Calculated properties

formula, space group, method, volume [Å³ per atom], lab value
Ta2Si3Te, P4/nmm, r2SCAN+rVV10, 17.1, -
NaCaGaN2, Ima2, r2SCAN+rVV10, 13.9, -
ThSeS, "P21/c, monoclinic", r2SCAN+rVV10, 28.2, -
ZrMn4P2, "P42/mnm, tetragonal", r2SCAN meta-GGA, 13.2, -
U2CP, "P63/mmc, hexagonal", r2SCAN meta-GGA, 19.5, -
KLi5O3, "Pmma, orthorhombic", DFT (PBE), 13.2, -
CoRhO4, "P2/m, monoclinic", r2SCAN meta-GGA, 9.4, -
NdMnZnGe2, "I-4m2, tetragonal", r2SCAN meta-GGA, 18.9, -
YBr3, "P63/mmc, hexagonal", r2SCAN+D4, 39.1, -
ZnGa2SiSb4, "P-42m, tetragonal", HSE06+D3, 26.9, -
La3Os2O10, C2/m, r2SCAN meta-GGA, 13.2, volume = 13.17 Å³/atom (diffraction)
RhO2H, "P213, cubic", r2SCAN+D4, 7.7, -
GdPd2Cd6, "R-3, rhombohedral", DFT (PBE), 21.2, -
ThPdAs, "P63/mmc, hexagonal", r2SCAN meta-GGA, 21.6, -
MoCoNi6, "P63/mmc, hexagonal", r2SCAN meta-GGA, 11.2, -
BaLaGaO4, "Pnma, orthorhombic", HSEsol, 15.1, BaLaGaO4 (P212121): volume = 15.42 Å³/atom (diffraction)
SiBN2H, P21, r2SCAN meta-GGA, 12.1, -
CoTi4S8, "C2/m, monoclinic", r2SCAN meta-GGA, 17.6, -
RaFeO3, "R-3m, rhombohedral", r2SCAN+U, 13.7, -
K2IrAs2, "Amm2, orthorhombic", DFT (PBE), 28.1, -
AcSI, "R-3m, rhombohedral", r2SCAN meta-GGA, 39.9, -
SrPd2Cd2, "I4/mmm, tetragonal", r2SCAN meta-GGA, 23.5, -
Bi2InTe4, "R-3m, rhombohedral", r2SCAN+rVV10, 33.3, -
B27 HfB, -, r2SCAN meta-GGA, 12.9, -
Cs3TlTeS, Pmn21, optB86b-vdW, 40.1, -
Au2InAl2, "P-3m1, trigonal", r2SCAN meta-GGA, 19.7, -
VWF6, "R-3, rhombohedral", r2SCAN meta-GGA, 13.4, -
BiThTe2, P-3m1, r2SCAN+rVV10, 39.2, -
Ba2Mn2O5, "Pbam, orthorhombic", r2SCAN+U+rVV10, 13.9, -
CdCN2, "R-3m, rhombohedral", r2SCAN meta-GGA, 13.2, volume = 13.10 Å³/atom (diffraction)
SrFeF4, I4/mcm, DFT (PBE), 15.4, -
Ca5Os2H12, "Cm, monoclinic", r2SCAN meta-GGA, 12.3, -